First-principles data

1. hcp ruthenium metal: PW91 (remark: without LO-TO splitting) highest zone-center phonon 248 cm-1
2. orthorhombic Hg$_3$SeTe$_2$ (Imm2), lattice parameters set to Cd$_3$SeTe$_2$ values: DFT (PBEsol) shear modulus (Hill average) 13.86 GPa, Young's modulus (Hill average) 37.97 GPa, Poisson's ratio (Hill average) 0.370, longitudinal speed of sound in a polycrystal 2.886 km/s, transverse speed of sound in a polycrystal 1.311 km/s, elastic Debye temperature 138.4 K
3. orthorhombic intermetallic PtAgCu$_2$ (Pmm2): PET-OMat-S (machine-learned potential) (remark: without LO-TO splitting) highest zone-center phonon 220 cm-1
4. orthorhombic strontium lanthanum niobium oxide (Sr$_2$LaNbO$_6$) (Pmm2): MACE-MPA-0 (machine-learned potential) volume 18.0 Å³/atom
5. tetragonal tungsten molybdenum nitride (WMoN) (I4$_1$md), -2% axial strain in the [110] direction: DFT (PBE) density of states within about 0.2 eV of the Fermi level 0.636 states/eV per atom, energy relative to the unstrained cell 5.995 meV/atom, uniaxial stress, positive in tension -7.815 GPa
6. orthorhombic tungsten cobalt platinum phosphide (W$_2$CoPtP$_2$) (Pmn2$_1$), (001)-plane biaxial strain: -1.5%: DFT (PBE) lattice constant a 3.903 Å, lattice constant b 5.734 Å, lattice constant c 7.139 Å, density 14.21 g/cm³, mean distance to the nearest neighbour 2.261 Å, shortest distance from Co to its first shell of neighbours 2.177 Å
7. monoclinic ScInGa$_2$Al$_2$N$_6$ (Cm), (100)-plane biaxial strain: +0.5%: r2SCAN meta-GGA calculated smallest direct gap 2.527 eV
8. trigonal aluminum yttrium oxide (AlYO$_3$) (P3m1): DFT (PBEsol) calculated smallest direct gap 3.052 eV
9. cubic intermetallic HfNi$_2$ (Fd$\bar{3}$m), lattice parameters set to HfZn$_2$ values: DFT-LDA magnetic moment 0.00 μB/atom
10. tetragonal NiZn: DFT (PBE) calculated band gap 0.00 eV
11. monoclinic tantalum vanadium oxide (Ta$_3$VO$_8$) (P2/m), (001)-plane biaxial strain: +1%: DFT (PBE) magnetic moment 0.22 μB/atom
12. Ag2TaNbO6 (R-3), -1% uniaxial strain along [0001]: optB88-vdW calculated smallest direct gap 1.493 eV
13. cubic yttrium aluminum nitride (YAl$_3$N$_4$) (Pm$\bar{3}$m), lattice parameters set to ScAl$_3$N$_4$ values: r2SCAN meta-GGA hole mass (harmonic mean over directions) 0.435 m_e
14. trigonal cobalt nickel silicide (CoNi$_2$Si$_6$) (P$\bar{3}$m1), +2.25% [1$\bar{1}$00]/[0001] shear strain: DFT-LDA calculated band gap 0.00 eV
15. FeCrSiGe (P21), +1% biaxial strain in the (100) plane: DFT (PBEsol) longest distance from Si to its first shell of neighbours 2.602 Å, strain normal to the (100) plane -0.649 %
16. monoclinic hafnium niobium vanadium selenide (HfNbV$_2$Se$_8$) (P2/m): DFT-LDA volume 20.0 Å³/atom
17. LaGaO3 (Pm-3m): optB88-vdW volume 12.1 Å³/atom [expt.: LaGaO3 (Pnma): volume 11.78 Å³/atom (diffraction)]
18. monoclinic hafnium zirconium titanium silicide (Hf$_3$ZrTi$_4$Si$_8$) (Pm): r2SCAN+SOC (remark: doubtful: the average over energy may be far from the value at the Fermi level itself, and can even change the other way) density of states within about 0.4 eV of the Fermi level 0.327 states/eV per atom
19. monoclinic InGa$_5$P$_3$As$_3$ (Cm), (001)-plane biaxial strain: -0.75%: r2SCAN meta-GGA calculated band gap 1.12 eV
20. monoclinic cadmium mercury sulfide (CdHg$_5$S$_6$) (Pm), (001)-plane biaxial strain: -2.25%: DFT (PBE) longest distance from Hg to its first shell of neighbours 2.581 Å, strain normal to the (001) plane 1.950 %
21. hexagonal intermetallic YPtGa (P$\bar{6}$2m): PET-OMat-S (machine-learned potential) shear modulus (Hill average) 34.13 GPa, Young's modulus (Hill average) 92.33 GPa, elastic constant C11 153.9 GPa, elastic constant C12 75.98 GPa, elastic constant C13 94.01 GPa, elastic constant C33 111.6 GPa
22. Pt4SiGe3 (R3): MACE-MPA-0 (machine-learned potential) (remark: without LO-TO splitting) highest zone-center phonon 213 cm-1
23. lithium niobite (LiNbO$_2$), (0001)-plane biaxial strain: -1%: HSE06@PBE calculated smallest direct gap 2.456 eV
24. monoclinic W$_4$S$_3$Te$_5$ (Pm): r2SCAN+D3(BJ) shortest distance from W to its first shell of neighbours 2.395 Å, longest distance from W to its first shell of neighbours 2.833 Å